Simulation summary

HSE06 predicts that Ti4ZrSiN2 [P-6m2] has a volume of 13.5 Å³/atom.

vdW-DF2 gives AlCo3Mo2 [Cmmm] (at p = 6 GPa) a volume of 13.0 Å³/atom.

PET-OMAD-S (machine-learned potential) gives WZnCa2O6 [Fm-3m] a volume of 12.0 Å³/atom.

GGA-PBEsol predicts that AlB2-type PuB2 [P6/mmm] (+2% uniaxial strain along [0001]) (remark: not the ground state) has a volume of 11.1 Å³/atom. Experiment gives unstrained PuB2 (P6/mmm) a volume of 11.38 Å³/atom (diffraction).

PBEsol+D3 predicts that Ag2Al2SeS3 [C2] has a volume of 21.1 Å³/atom.

PET-OMat-S (machine-learned potential) predicts that HfGe [Pnma] has a volume of 18.6 Å³/atom.

r2SCAN+rVV10 gives Bi2SnGeSb2Te8 [Pm] a volume of 32.6 Å³/atom.

GFN1-xTB (tight binding) gives Sn2Pb5Se7 [Immm] a volume of 24.8 Å³/atom.